Task: estimate the DFT-PBEsol result for D022 TiAl₃ ((001) in-plane biaxial strain of +3%).
Answer: ε_⊥ (normal to the (001) plane) -1.278 %

In experiments on In0.5Ga0.5N (alloy, wurtzite, P63mc), the band gap is 1.75 eV (film, 295 K, optical absorption).
Q: What does DFT-PBEsol give for InGaN2 in P-4m2 (+1% uniaxial strain along [110])?
A: The calculated minimum direct band gap is 0.261 eV.

Task: estimate the DFT-PBEsol result for manganese iron aluminum arsenide (MnFeAlAs) in P2₁, monoclinic (+1% strain applied along the [100] axis).
Answer: net magnetization 0.78 μB/atom

Q: What does LAK give for intermetallic TiVFe₂ in P4/mmm, tetragonal (+3.6% strain applied along the [001] axis) (remark: doubtful)?
A: The net magnetization is 0.28 μB/atom.